## Hf2V2CN3 (010) (C2/m), d_slab = 7.7 Å
LDA results
work function: 3.59 eV

## B2 nickel monoaluminide (110) (Pm-3m), d_slab = 16.2 Å
optB86b-vdW results
density of states within about 0.2 eV of the Fermi level: 0.477 states/eV per atom

## ZrTa5C6 (100) (C2/m), d_slab = 14.4 Å
PET-MAD-S 1.6 (machine-learned potential) results
surface energy: 3.72 J/m2

## ordered In0.25Al0.5Ga0.25As0.75Sb0.25 (010) (Cm), d_slab = 8.3 Å
r²SCAN results
ionization energy: 5.29 eV

## YScTa2O8 (P2), Nb substituting for Ta (site 1 of 2), 1 in 4
optB88-vdW results
remark: doubtful: it includes the strain energy of another functional's geometry
substitution energy: 0.78 eV

## cesium hexafluorostannate (11-20) (P-3m1), d_slab = 6.3 Å
HSE06@PBE results
ionization energy: 9.53 eV

## indium antimonide-I (110), d_slab = 4.7 Å
PBE+D3 results
electron affinity: 3.53 eV
lab value: electron affinity = 4.59 eV (single crystal, (110) face, photoelectric threshold minus gap)

## ordered Ta0.5Nb0.5STe (P-6m2), neutral missing Te atom, cell size N_atoms = 24
PBE+D3(BJ) results
remark: doubtful
density of states within about 0.4 eV of the Fermi level: 0.683 states/eV per atom

## Cd2NF (R-3m)
GGA-PBEsol results
volume: 14.4 Å³/atom

## TiMo3 (Pm-3n)
GGA-PBEsol results
density of states within about 0.4 eV of the Fermi level: 0.883 states/eV per atom

## face-centered cubic aluminum
GGA-PBE results
lattice constant a: 4.042 Å
density: 2.714 g/cm³
mean distance to the nearest neighbour: 2.858 Å
shortest distance between two atoms: 2.858 Å
lab value: a = 4.04 Å (fcc, 298 K), density = 2.7 g/cm³ (fcc)

## MgSn3Ge2Si2N8 (P1)
SevenNet-0 (machine-learned potential) results
formation energy: -0.32 eV/atom

## Au2In3Sb (R3m), neutral Au vacancy (next to 7 In and 1 Sb), under +2% of biaxial strain in the (0001) plane (on the ordered crystal's own axes), 24-atom cell, from the pure elements
GGA-PBEsol results
formation energy: 1.01 eV

## gallium antimonide-I (110), d_slab = 13.0 Å
GGA-PBEsol results
calculated smallest direct gap: 0.666 eV
lab value: bulk GaSb (sphalerite, F-43m): band gap = 0.7 eV

## lautite (CuAsS) (Pnma)
GGA-PBEsol results
volume: 19.0 Å³/atom
lab value: volume = 19.35 Å³/atom (298 K, diffraction)

## Ga3P2Sb (I-4m2), neutral Sb-on-P antisite defect, cell size N_atoms = 30
GGA-PBEsol results
mean outward shift of the defect site's first shell of neighbours: 0.208 Å
largest shift of a host atom: 0.250 Å

## Mg4H2O5 (P-3m1), sheet, 2 layers
LDA results
hole mass (harmonic mean over directions): 0.763 m_e

## ordered Hf0.25Ti0.25Zr0.5O2 (I-42m), Nb dopant on a Hf site, 1/5 substitution
r²SCAN results
remark: doubtful
largest spin moment on one atom: 0.531 μB

## TaSbO5 (Pm)
PET-MAD-S 1.6 (machine-learned potential) results
volume: 13.7 Å³/atom

## BaNi2PAs (I4mm)
GGA-PBEsol results
bulk modulus: 78 GPa

## MoSeTe (P-3m1), neutral Cu in an interstitial position, cell size N_atoms = 24
LDA results
calculated widest gap near the Fermi level: 0.236 eV
calculated gap between filled and empty levels: 0.000 eV

## nickel (Fm-3m)
MACE-MPA-0 (machine-learned potential) results
bulk modulus: 216 GPa
lab value: bulk modulus = 190 GPa (adiabatic)

## ordered Sr0.5Ca0.5F2 (101) (P4/mmm), d_slab = 9.7 Å
PBE+D3(BJ) results
ionization energy: 7.87 eV

## bismuth oxyselenide (I4/mmm)
PBE+D3(BJ) results
remark: doubtful: it includes the strain energy of another functional's geometry
formation energy: -1.04 eV/atom
lab value: formation enthalpy = -438 kJ/mol, or -0.907 eV per atom (give or take 0.035, at 298 K, from decomposition pressures)

## LiSn (110) (P2/m), d_slab = 8.1 Å
GGA-PBE results
remark: doubtful
density of states within about 0.2 eV of the Fermi level: 0.351 states/eV per atom

## WMoSeTe3 (P3m1)
rev-vdW-DF2 results
calculated widest gap near the Fermi level: 0.645 eV
calculated gap between filled and empty levels: 0.645 eV

## AlInO3 (11-20) (R3c), d_slab = 10.3 Å
LDA results
electron affinity: 5.22 eV

## SnSi5C6 (P3m1), neutral C self-interstitial, cell size N_atoms = 36
GGA-PBE results
largest shift of a host atom: 0.750 Å

## ordered Mg0.5Cd0.5S (110) (P4/mmm), d_slab = 15.9 Å
r²SCAN results
remark: doubtful: it includes the strain energy of another functional's geometry
surface energy: 0.39 J/m2

## diiron silicide (10-10) (P-3m1), d_slab = 13.5 Å
GGA-PBEsol results
density of states within about 0.2 eV of the Fermi level: 0.723 states/eV per atom
spin polarisation near the Fermi level: 9.02 %
largest spin moment on one atom: 2.500 μB

## CoNiSi4 (R-3m)
GGA-PBE results
density of states within about 0.2 eV of the Fermi level: 0.174 states/eV per atom

## half-Heusler TiNiSi (110), d_slab = 9.8 Å
GGA-PBE results
remark: doubtful: the gap is so narrow that the bands may be crossed or inverted
calculated smallest direct gap: 0.193 eV